Computed values

1. tetragonal ordered Zr0.5Ti0.5Pd (110) surface (space group No. 123), 10.8 Å film: GGA-PBEsol E_vac − EF 3.92 eV
2. D024 Pt3Ti (space group No. 194), Si_Pt (site 2 of 2), 1 in 24: r²SCAN (remark: doubtful: the cell, or its vacuum, may be too small for this result) ⟨d⟩ from the doped site to its 12 NNs 2.765 angstrom
3. monoclinic GaIn6N8Sc (space group No. 6): r²SCAN theoretical width of the largest electronic gap close to EF 0.623 eV, theoretical energy of the lowest unoccupied state relative to the highest occupied state 0.623 eV
4. wolframite InO4Ta: SevenNet-0 (machine-learned potential) volume 12.5 Å3/atom [experiment: volume = 11.98 Å³/atom (diffraction)]
5. hexagonal FeSbZr (space group No. 186): GGA-PBEsol volume 17.8 Å3/atom
6. monoclinic Au2Ba8P (100) surface (space group No. 12), 6.6 Å film: GGA-PBEsol E_vac − EF 2.50 eV
7. hexagonal Ag6CaY2 (10-10) surface (space group No. 191), 14.0 Å film: r²SCAN density of states within about 0.2 eV of the Fermi energy 0.689 states/eV per atom
8. Zr3TaSe8 (space group R-3m), sheet, 1 layer: mBEEF density of states within about 0.2 eV of the Fermi energy 0.379 states/eV per atom